r²SCAN+D3(BJ)-ATM gives Mg2Sb2O7 (C2/m) an average high-frequency dielectric constant of 3.214 and a direction-averaged n(0) of 1.793.
DFT-PBEsol gives Zr3Pd4Bi2As2 (I-42m) (remark: doubtful) an average high-frequency dielectric constant of 21.63 and a direction-averaged n(0) of 4.651.
DFT-PBEsol gives Ba2AgAuO4 (C2/m) (remark: doubtful) an average high-frequency dielectric constant of 7.669 and a direction-averaged n(0) of 2.769.
DFT-PBEsol predicts that InGa4Al2P7 (R3m) (remark: doubtful) has an average high-frequency dielectric constant of 10.04, a κ_l,avg (300 K) of 31.01 W/(m·K), a κ_lat ⊥ c at 300 K of 36.69 W/(m·K), a c-axis lattice thermal conductivity at 300 K of 19.67 W/(m·K), an orientation-averaged phonon thermal conductivity at 300 K for isotopically pure material of 31.84 W/(m·K) and a direction-averaged n(0) of 3.168.
r²SCAN+D3(BJ)-ATM predicts that alpha-cristobalite gallium(III) phosphate has an average high-frequency dielectric constant of 2.501 and a direction-averaged n(0) of 1.581. As measured, GaPO4 (P3121) has an electronic permittivity of 2.57 (optical). As measured, GaPO4 (quartz type, P3121) has a refractive index of 1.603 (at 589 nm).
DFT-r2SCAN predicts that SrCaBiSbO6 (R3) has an average high-frequency dielectric constant of 4.562, a direction-averaged n(0) of 2.136 and an extraordinary minus ordinary refractive index of -0.093.
SG4 gives Mo2S2SeTe (Cm) an average high-frequency dielectric constant of 14.34 and a direction-averaged n(0) of 3.787.
DFT-PBEsol predicts that Cu2Al2STe3 (C2) (remark: doubtful) has an average high-frequency dielectric constant of 9.540 and a direction-averaged n(0) of 3.089.
r²SCAN+D3(BJ) predicts that α-trisilicon tetranitride (P31c) ((11-20)-plane biaxial strain: +4.5%, cell clamped out of plane) has an average high-frequency dielectric constant of 4.161 and a direction-averaged n(0) of 2.040. As measured, unstrained Si3N4 (amorphous) has an electronic permittivity of 3.8. As measured, unstrained Si3N4 (α, P31c) has a refractive index of 2.1 (single crystal).
DFT-PBEsol gives LuMgNO (P4/mmm) (biaxially strained by +3% in the (110) plane) (remark: doubtful: two programs disagree under PBEsol) an average high-frequency dielectric constant of 7.268 and a direction-averaged n(0) of 2.696.
DFT-PBEsol predicts that ordered Hf0.5Zr0.5O2 (Pmn21) has an average high-frequency dielectric constant of 6.030 and a direction-averaged n(0) of 2.456.
r²SCAN+D3(BJ)-ATM predicts that K2TlInCl8 (I-4) (3 GPa) has an average high-frequency dielectric constant of 3.028, a direction-averaged n(0) of 1.740 and an extraordinary minus ordinary refractive index of -0.012.
DFT-r2SCAN predicts that RbCdSbBr5Cl (P1) has an average high-frequency dielectric constant of 3.376 and a direction-averaged n(0) of 1.837.
r²SCAN+D3(BJ) predicts that Sr3Lu4O9 (R3) has an average high-frequency dielectric constant of 3.739, a direction-averaged n(0) of 1.933 and an extraordinary minus ordinary refractive index of 0.028.
AK13 predicts that LuNbO4 (P4/nbm) has an average high-frequency dielectric constant of 4.609, a direction-averaged n(0) of 2.147 and an extraordinary minus ordinary refractive index of 0.066.
AM05 predicts that beryllium telluride (P42/mnm) (under uniaxial strain of -1% in the [110] direction) has an average high-frequency dielectric constant of 7.046 and a direction-averaged n(0) of 2.655. Experimentally, unstrained BeTe (F-43m) has a refractive index of 2.65 (at 589 nm). Experimentally, unstrained BeTe (zinc blende, F-43m) has an electronic permittivity of 7 (298 K, infrared reflection).
DFT-PBEsol gives Cs3AgO (P63/mmc) an average high-frequency dielectric constant of 5.391 and a direction-averaged n(0) of 2.322.
DFT-PBEsol predicts that K2AgSbO4 (I-4) (biaxially strained by +1% in the (001) plane) (remark: doubtful) has an average high-frequency dielectric constant of 3.924 and a direction-averaged n(0) of 1.981.
LDA+U gives Lu2VAsO8 (I-4m2) an average high-frequency dielectric constant of 4.141, a direction-averaged n(0) of 2.035 and an extraordinary minus ordinary refractive index of 0.172.
DFT-PBEsol gives SrPb3S4 (R-3m) (+0.5% uniaxial strain along [1-100]) (remark: doubtful) an average high-frequency dielectric constant of 10.87 and a direction-averaged n(0) of 3.297.
r²SCAN+D4 gives wurtzite-derived Zn2PN3 an average high-frequency dielectric constant of 5.020 and a direction-averaged n(0) of 2.240.
DFT-r2SCAN gives Sr2MgTeO6 (C2/m) an average high-frequency dielectric constant of 3.458 and a direction-averaged n(0) of 1.860.
DFT-r2SCAN predicts that Hf2Sn3S10 (P-3m1) has an average high-frequency dielectric constant of 6.950, a direction-averaged n(0) of 2.636 and an extraordinary minus ordinary refractive index of -0.596.
HLE16 gives MgSnN2 (I-42d) an average high-frequency dielectric constant of 5.098 and a direction-averaged n(0) of 2.258.